DFT results

Crystal, Space group, Case, lab value, Functional, Remark, Result
NiAs-type molybdenum mononitride, -, -, MoN (P63mc): volume = 10.01 Å³/atom (diffraction), LDA, -, atomic volume 9.7 A^3/atom
AlB2-type scandium diboride, -, -, "bulk modulus = 196 GPa (powder, high-pressure X-ray diffraction)", PBEsol, -, bulk modulus B 201 GPa
cubic silicon(IV) selenide, "Pa-3, no. 205", at the lattice parameters of SiS2, unstrained SiSe2 (phase not stated): band gap = 2.4 eV, HSEsol, -, calculated band-gap energy 0.00 eV
orthorhombic nickel monosilicide, "Pnma, no. 62", -, formation enthalpy = -0.4642 eV/atom (298 K), PBE, -, formation enthalpy -0.50 eV atom⁻¹
hexagonal PtZn, "P6_3/mmc, no. 194", at the lattice parameters of PtSn, -, PBEsol, doubtful, density of states within about 0.2 eV of the Fermi energy 0.362 states/eV per atom
cubic hafnium metal, "Fm-3m, no. 225", -, "Hf (phase not stated): bulk modulus = 109 GPa (298 K, isothermal)", PBEsol, -, bulk modulus B 110 GPa
alpha-trigermanium tetranitride, -, -, -, PBE, -, atomic volume 12.8 A^3/atom
monoclinic BaMgF2Br2, "Cm, no. 8", at the lattice parameters of BaMgF2Cl2, -, PBE0@PBE, -, calculated band-gap energy 6.07 eV
hexagonal ordered W0.5Mo0.5SeTe, "P-6m2, no. 187", -, -, rev-vdW-DF2, -, calculated direct band gap 0.794 eV
monoclinic ordered Si0.5Ge2.5P4, "Pm, no. 6", -, -, MACE-MPA-0 (machine-learned potential), -, atomic volume 22.6 A^3/atom
tetragonal ordered Sn0.0625Ge0.0625Si0.875, "P-42m, no. 111", -, -, GFN1-xTB (tight binding), -, arithmetic mean of the Voigt and Reuss shear moduli 41.79 GPa; aggregate Young's modulus Y (VRH) 107.3 GPa; elastic stiffness constant C11 123.8 GPa; elastic stiffness constant C12 61.35 GPa; elastic stiffness constant C13 62.28 GPa; elastic stiffness constant C33 124.0 GPa
cubic ZrZn, "Pm-3m, no. 221", -, -, PET-OMat-S (machine-learned potential), -, formation enthalpy -0.29 eV atom⁻¹